Simulation summary

Task: estimate the r2SCAN+rVV10 result for the Cd5STe4(152) surface in Imm2.
Answer: surface formation energy 0.4 J m⁻²

Task: estimate the r²SCAN result for CGaV2 in P6_3/mmc.
Answer: volumetric mass density 6.44 g/cm^3, ΔE vs. competing phases -57 meV per atom and total DOS at the Fermi energy 0.59 per eV per atom
Experiment gives it a density of 6.39 g/cm³ (theoretical density from lattice parameters).

Task: estimate the r2SCAN0 result for monobasic lead sulfate (Pb2O(SO4)) in C2/m.
Answer: magnetization M 0.0 μB/atom

Task: estimate the r²SCAN result for AsTeY in Pnma.
Answer: heat of formation -1.4 eV atom⁻¹

Q: What does r²SCAN give for RhSbTe in P2_13?
A: The modulus of elasticity in shear is 73 GPa and the elastic modulus (E) is 180 GPa.

Q: What does GGA-PBEsol give for the Nb5RhTa6(011) surface in Immm?
A: The vacuum work function is 3.9 eV.

Q: What does r2SCAN+rVV10 give for CaHgO2 in R-3m?
A: The magnetization M is 0.0 μB/atom.

Task: estimate the r2SCAN+rVV10 result for MoPd2 in Immm.
Answer: modulus of elasticity in shear 110 GPa and elastic modulus (E) 287 GPa

Q: What does r²SCAN give for Al4Ge2PtTb2 in I4/mmm?
A: The volumetric mass density is 7.35 g/cm^3, the ΔE vs. competing phases is 5 meV per atom and the total DOS at the Fermi energy is 0.31 per eV per atom.

Q: What does r2SCAN with the gap of HSE06, with independent particles give for double perovskite CuIrO6Sr2?
A: The thin-film extinction coefficient (k) at λ = 193 nm is 1.12, the optical constant n of the film at a wavelength of 193 nm is 1.70 and the thickness needed to block 193 nm light to OD 3 is 96 nm.

Q: What does r²SCAN give for Fe5Co2 in R-3m?
A: The volumetric mass density is 8.21 g/cm^3, the ΔE vs. competing phases is -2 meV per atom, the crystal binding energy relative to isolated atoms is 4.82 eV atom⁻¹ and the total DOS at the Fermi energy is 0.29 per eV per atom.

Task: estimate the HSE result for InS3Sc in Cmc2_1.
Answer: calculated smallest direct gap 2.76 eV

Q: What does Boltzmann equation in r2SCAN give for Na2O3P in C2/m?
A: The ⟨Γ/ω⟩ (phonon BTE, r2SCAN, 300 K) is 8.10 %.

Task: estimate the r²SCAN result for the BNZr4(101) surface in Imma.
Answer: surface formation energy 1.9 J m⁻²

Task: estimate the anisotropic Eliashberg theory in r2SCAN result for Ga3Rh2Sr in Cmcm.
Answer: anisotropic Eliashberg Tc with the r2SCAN functional (incl. SOC correction, if any) 0.1 K

Q: What does the Boltzmann equation for a metal (on r2SCAN's electron-phonon coupling, with PBEsol's spin-orbit correction) give for Hf4N3 in R-3m (spin-orbit: if heavy)?
A: The r2SCAN electron-phonon resistivity at 300 K, SOC-corrected where applicable is 35.96 μΩ cm, the lowest principal value of ρ_e-ph at 300 K from r2SCAN with any correction for spin-orbit interaction is 28.18 μΩ cm, the ratio of worst-direction to best-direction resistivity in r2SCAN, after any SOC correction is 1.48, the electron MFP at 300 K (r²SCAN, incl. SOC correction if any) is 4.6 nm, the τ_Drude(300 K) is 7.8 fs and the line resistivity at 8 nm linewidth and 300 K (square cross-section, r2SCAN with any spin-orbit coupling correction) is 44.5 μΩ cm.

Q: What does Boltzmann equation in r2SCAN give for LaPdSbO6 in P312?
A: The fractional contribution of intermode tunnelling to κ_ph at T = 300 K from the phonon Boltzmann equation in r2SCAN is 1.64 %, the ratio of maximum to minimum directional lattice thermal conductivity at 300 K from the Boltzmann transport equation with the r2SCAN functional is 1.41, the minimum over directions of the lattice thermal conductivity κ_l at 300 K from r2SCAN Boltzmann transport is 7.09 W/m-K, the ⟨Γ/ω⟩ (phonon BTE, r2SCAN, 300 K) is 0.85 % and the average lattice thermal conductivity at 300 K (r2SCAN) is 9.02 W/m-K.

Q: What does r2SCAN's bands fitted to HSE06's (with spin-orbit coupling) give for Cd3Mg2S4Te in I-4m2?
A: The electronic band gap used (HSE06 hybrid functional, spin-orbit effects included) is 1.63 eV.

Task: estimate the r²SCAN result for the HfZr(11-23) surface in P-6m2.
Answer: surface formation energy 2.0 J m⁻²

Q: What does r²SCAN give for the Al2O5V(011) surface in Cmcm?
A: The surface formation energy is 1.0 J m⁻².

Q: What does r²SCAN give for Cu2SnY2 in Cmmm?
A: The modulus of elasticity in shear is 34 GPa and the elastic modulus (E) is 89 GPa.

Task: estimate the r²SCAN result for iron monoaluminide (FeAl) in P4/mmm.
Answer: heat of formation -0.2 eV atom⁻¹
Measurements on FeAl (Pm-3m) find a formation enthalpy of -50 kJ/mol, or -0.26 eV/atom (thermochemical measurement).

Task: estimate the r2SCAN+rVV10 result for ErNd6Te8 in Fm-3m.
Answer: volume 33 Å3/atom

Task: estimate the r2SCAN+U result for CuO4Y2 in Cmce.
Answer: magnetization M 0.0 μB/atom

Task: estimate the r²SCAN result for the (110) surface of AgCuHgSiTe4 in I-4.
Answer: surface formation energy 0.3 J m⁻²

Q: What does r²SCAN give for GaO6Sc3 in R-3?
A: The modulus of elasticity in shear is 86 GPa and the elastic modulus (E) is 223 GPa.

Task: estimate the r²SCAN result for Ga5O12Sc3 in Ia-3d.
Answer: high-frequency dielectric constant 4.18, lowest zone-centre optical mode frequency 86 1/cm and highest zone-centre vibrational frequency including the LO shift 795 1/cm

Q: What does r2SCAN+U give for MnNa2O8S2 in C2/c?
A: The magnetization M is 0.0 μB/atom.

Task: estimate the r2SCAN+rVV10 result for Ba3LaO4 in R-3m.
Answer: B_0 91 GPa

Q: What does r2SCAN+rVV10 give for STe3Zn4 in P-43m?
A: The volume is 26 Å3/atom.

Q: What does r2SCAN+rVV10 give for HgGaSbTe in R3m?
A: The mean sound velocity (Debye average) is 2.00 km/s, the max. P-wave velocity V_P over all directions is 3.78 km/s, the minimum sound velocity over all directions is 1.45 km/s, the polycrystalline specific acoustic impedance ρv_L is 23.2 MRayl and the Cahill's glass limit of the phonon thermal conductivity at 300 K is 0.38 W/m-K.

Task: estimate the r²SCAN result for GeRu2 in Pnma.
Answer: B_0 255 GPa